Calculated properties

Task: estimate the HSE06 hybrid DFT result for C10H10At2N2Pd [C2/m].
Answer: theoretical band gap 2.3 eV

Task: estimate the PET-MAD-S 1.6 (machine-learned potential) result for Mg2Hg2ZnSe5 [Imm2].
Answer: shear modulus (Hill average) 18.30 GPa, Young's modulus (Hill average) 48.85 GPa, Poisson's ratio (Hill average) 0.335, longitudinal speed of sound in a polycrystal 3.619 km/s, transverse speed of sound in a polycrystal 1.804 km/s and elastic Debye temperature 201.2 K

Q: What does HSE06 hybrid DFT give for LaMnOTe2 [C2/m]?
A: The largest spin moment on one atom is 4.372 μB.

Task: estimate the HSE06 hybrid DFT result for Ta7Ni [Im-3m] (remark: without LO-TO splitting).
Answer: top optical phonon 194 cm⁻¹

Q: What does WC give for a free-standing 2D crystal of As2Se3?
A: The theoretical smallest direct gap is 0.833 eV.

Task: estimate the MACE-MPA-0 (machine-learned potential) result for Sr5TaSb3O15 [P3m1].
Answer: energy of formation -2.5 eV per atom

Task: estimate the DD-RSH-CAM result for LiO2Br [P42/ncm] (+2.4% biaxial strain in the (001) plane).
Answer: theoretical smallest direct gap 5.160 eV

Q: What does HSE06 hybrid DFT give for PbHfSiO5 [C2/c] (-0.75% biaxial strain in the (100) plane)?
A: The theoretical smallest direct gap is 4.878 eV and the hole mass (harmonic mean over directions) is 1.070 m_e.

Q: What does TASK give for La3AsOS2 [C2/m]?
A: The theoretical smallest direct gap is 1.205 eV.

Task: estimate the WC result for Sc5Sb4Se [I4/m].
Answer: volume 24 Å³ per atom

Task: estimate the DFT (PBEsol) result for fcc Au (+2.4% uniaxial strain along [110]).
Answer: volume 17 Å³ per atom
In experiments on unstrained Au (Fm-3m), the volume is 16.96 Å³/atom (diffraction).

Task: estimate the optB88-vdW result for Ti12Cu3Ni [I4/mmm] (+2% uniaxial strain along [110], other dimensions held).
Answer: density of states within about 0.4 eV of the Fermi level 1.120 states/eV per atom

Task: estimate the DFT-LDA result for Ta2Pd4Au3 [C2/m].
Answer: theoretical band gap 0.0 eV

Task: estimate the r2SCAN meta-GGA result for Ni2CuAl5 [Imm2] (on the lattice of Ni2AgAl5).
Answer: theoretical band gap 0.0 eV

Q: What does DFT (PBEsol) give for In3B2SbAs4 [Imm2] (-1.2% uniaxial strain along [100])?
A: The density of states within about 0.2 eV of the Fermi level is 0.136 states/eV per atom and the uniaxial stress, positive in tension is -0.934 GPa.

Q: What does optB88-vdW give for La3Ni2N3P2 [I4/mmm]?
A: The density of states within about 0.2 eV of the Fermi level is 0.323 states/eV per atom.